{"compound": "monoclinic LaIrF7 (lanthanum iridium fluoride)", "space_group": "#14", "method": "r2SCAN", "F a-axis RMS displacement at 298 K [angstrom]": 0.138, "rms displacement u_rms of F along [010] at T = 298 K [angstrom]": 0.142, "root mean square atomic displacement (F, ∥ c, 298 K) [angstrom]": 0.134}
{"compound": "tetragonal Ba2SrTi2O7 (barium strontium titanium oxide)", "space_group": "#139", "system": "valence-band holes", "method": "r2SCAN + spin-orbit coupling", "Seebeck coefficient at 900 K and a carrier concentration of 1e+18 cm⁻³ [uV/K]": 886, "Seebeck coefficient at 900 K and a carrier concentration of 1e+19 cm⁻³ [uV/K]": 688, "Seebeck coefficient at 900 K and a carrier concentration of 1e+20 cm⁻³ [uV/K]": 490, "Seebeck coefficient at 900 K and a carrier concentration of 1e+21 cm⁻³ [uV/K]": 291}
{"compound": "α-NaFeO2-type KBiSe2", "method": "r2SCAN+rVV10 and r2SCAN", "Froehlich coupling parameter of the electron polaron": 1.24, "electron-polaron binding energy Eb [meV]": 24, "polaron effective mass m*p (electron) [m_e]": 0.27, "αh": 3.54, "E_bind of the hole polaron [meV]": 72, "average longitudinal optical (LO) phonon energy [meV]": 19}
{"compound": "tetragonal BaMgO2 (barium magnesium oxide)", "space_group": "#129", "method": "r2SCAN", "dν/dP of the highest-wavenumber mode [cm-1/GPa]": 7.9, "Grueneisen coefficient of the highest-lying vibrational mode": 1.43, "γ_min for phonon modes with ω ≥ 50 cm-1": 0.7, "bulk modulus of elasticity [GPa]": 99}
{"compound": "cubic Nb4Ni2N (niobium nickel nitride)", "space_group": "#227", "method": "r2SCAN", "temperature coefficient of resistance (TCR) at 300 K [% per K]": 0.38, "electrical resistivity at 77 K [micro-ohm cm]": 13, "8 nm wire resistivity at 300 K along the best of three axes [micro-ohm cm]": 130, "current-weighted MFP at 300 K [nm]": 3.0, "Drude lifetime τD at T = 300 K [fs]": 12, "electronic thermal conductivity from the Wiedemann–Franz law at 300 K [W/mK]": 7.7}
{"compound": "monoclinic BiInSe2 (bismuth indium selenide)", "space_group": "#12", "method": "r2SCAN+rVV10", "heat of formation [eV per atom]": -0.48}
{"compound": "scheelite-type hafnium silicate", "method": "r2SCAN", "energy above hull (E_hull) [meV per atom]": 71, "cohesive energy of the solid [eV per atom]": 7.11, "D_calc [g cm⁻³]": 7.71, "SOC-corrected formation energy [eV per atom]": -3.377, "experimental value": "density = 7.76 g/cm³ (scheelite type); HfSiO4 (I41/amd): formation enthalpy = -2050 kJ/mol, or -3.542 eV/atom (powder, 298 K, drop solution calorimetry)"}
{"compound": "orthorhombic cobalt orthotitanate", "space_group": "#74", "method": "r2SCAN+U and HSE06", "static dielectric constant": 64.7}
{"compound": "H3O2", "space_group": "C2/c", "method": "r2SCAN+rVV10", "constant-volume specific heat capacity at 298 K [J g⁻¹ K⁻¹]": 1.52}
{"compound": "Ba9Sn3N2", "space_group": "P-3m1", "method": "r2SCAN", "remark": "has imaginary modes; may be too low, without LO-TO splitting", "upper limit of the phonon spectrum [1/cm]": 347}
{"compound": "TaW3", "space_group": "Immm", "method": "PBEsol + spin-orbit coupling", "electron-phonon coupling strength": 0.17, "relative contribution of the three lowest phonon branches to λ [%]": 27, "superconducting transition temperature [K]": 0.00, "Tc (anisotropic) [K]": 0.00, "electronic heat capacity coefficient renormalised by electron-phonon coupling [mJ/(K² mol of formula units)]": 4.3, "electronic density of states N(EF) for both spin directions [per eV per atom]": 0.39}
{"compound": "SrYAgTe2Se", "space_group": "Cmcm", "method": "r2SCAN+rVV10", "one-dimensional rms displacement of Ag atoms at 298 K [angstrom]": 0.128, "one-dimensional rms displacement of Sr atoms at 298 K [angstrom]": 0.117, "one-dimensional rms displacement of Y atoms at 298 K [angstrom]": 0.097, "one-dimensional rms displacement of Te atoms at 298 K [angstrom]": 0.099, "one-dimensional rms displacement of Se atoms at 298 K [angstrom]": 0.100}
{"compound": "NbCoGe", "space_group": "F-43m", "method": "HSE06", "ion-clamped dielectric constant": 19.1, "refr. index": 4.37, "birefringence": 0.000, "reflectivity below the band gap": 0.394, "electronic polarisability [Å³ per formula unit]": 9.34}
{"compound": "WC-type ruthenium monoboride", "method": "r2SCAN", "temperature coefficient of resistance (TCR) at 300 K [% per K]": 0.44, "electrical resistivity at 77 K [micro-ohm cm]": 0.42, "8 nm wire resistivity at 300 K along the best of three axes [micro-ohm cm]": 11, "current-weighted MFP at 300 K [nm]": 17, "Drude lifetime τD at T = 300 K [fs]": 21, "electronic thermal conductivity from the Wiedemann–Franz law at 300 K [W/mK]": 110}
{"compound": "rhombohedral NiTi3V2(PO4)6", "space_group": "#146", "method": "r2SCAN+U", "upper limit of the phonon spectrum [1/cm]": 1291, "frequency of the uppermost LO branch as q → 0 [1/cm]": 1291, "first moment of the normalized phonon density of states [1/cm]": 497, "Debye temperature ΘD based on the mean phonon frequency ⟨ω⟩ [K]": 952, "maximum phonon gap [1/cm]": 214, "zero-point energy [meV per atom]": 92.3}
{"compound": "tetragonal MgMn3Te4 (magnesium manganese telluride)", "space_group": "#115", "method": "r2SCAN+rVV10", "constant-volume specific heat capacity at 298 K [J g⁻¹ K⁻¹]": 0.272}
{"compound": "BaSrMgSbP", "space_group": "Cmc21", "method": "r2SCAN+rVV10", "Ba a-axis RMS displacement at 298 K [angstrom]": 0.101, "rms displacement u_rms of Ba along [010] at T = 298 K [angstrom]": 0.108, "root mean square atomic displacement (Ba, ∥ c, 298 K) [angstrom]": 0.123, "Sr a-axis RMS displacement at 298 K [angstrom]": 0.095, "rms displacement u_rms of Sr along [010] at T = 298 K [angstrom]": 0.117, "root mean square atomic displacement (Sr, ∥ c, 298 K) [angstrom]": 0.096}
{"compound": "Heusler Ru2TiSn", "space_group": "#225", "system": "evaluated at temperature T = 300 K", "method": "r2SCAN", "lattice thermal conductivity κL [W/mK]": 20, "lattice thermal conductivity κl in the absence of isotopic disorder [W/mK]": 24, "κ_lat (grain size 100 nm) [W/mK]": 13, "lattice thermal diffusivity [mm²/s]": 7.9, "ρc_v [MJ/(m³ K)]": 2.51, "mode-heat-capacity-weighted average anharmonic linewidth as a percentage of frequency": 0.28}
{"compound": "hexagonal Ba3GaN3 (barium gallium nitride)", "space_group": "#176", "system": "evaluated at temperature T = 600 K", "method": "r2SCAN", "median mean free path of heat-carrying phonons [nm]": 11, "κ-weighted median phonon speed [km/s]": 1.9, "median lifetime of the phonons responsible for heat conduction [ps]": 5.7}
{"compound": "rhombohedral MgZnS2 (magnesium zinc sulfide)", "space_group": "#160", "system": "negative charge carriers (e⁻)", "method": "HSE06 + spin-orbit coupling", "Seebeck coefficient at 600 K and a carrier concentration of 1e+18 cm⁻³ [uV/K]": -393, "Seebeck coefficient at 600 K and a carrier concentration of 1e+19 cm⁻³ [uV/K]": -204, "Seebeck coefficient at 600 K and a carrier concentration of 1e+20 cm⁻³ [uV/K]": -66}
{"compound": "tetragonal Ca4Se3S", "space_group": "#123", "method": "HSE06", "ion-clamped dielectric constant": 4.84, "refr. index": 2.20, "birefringence": 0.002, "reflectivity below the band gap": 0.141, "electronic polarisability [Å³ per formula unit]": 26.9}
{"compound": "monoclinic Sr2GeTe2S2", "space_group": "#11", "system": "evaluated at temperature T = 300 K", "method": "r2SCAN+rVV10", "median mean free path of heat-carrying phonons [nm]": 12, "κ-weighted median phonon speed [km/s]": 1.8, "median lifetime of the phonons responsible for heat conduction [ps]": 5.8}
{"compound": "tetragonal SmMg2H7 (samarium magnesium hydride)", "space_group": "#92", "method": "r2SCAN", "remark": "signs depend on the cell's orientation", "piezoelectric matrix element e14 (stress-charge form) [C/m²]": -0.03}
{"compound": "orthorhombic In4As3P", "space_group": "#25", "method": "r2SCAN+rVV10", "vibrational Helmholtz free energy at 50 K [meV per atom]": 29, "vibrational Helmholtz free energy at 100 K [meV per atom]": 24, "vibrational Helmholtz free energy at 200 K [meV per atom]": 2, "vibrational Helmholtz free energy at 298 K [meV per atom]": -31, "vibrational Helmholtz free energy at 600 K [meV per atom]": -175, "vibrational Helmholtz free energy at 1000 K [meV per atom]": -426}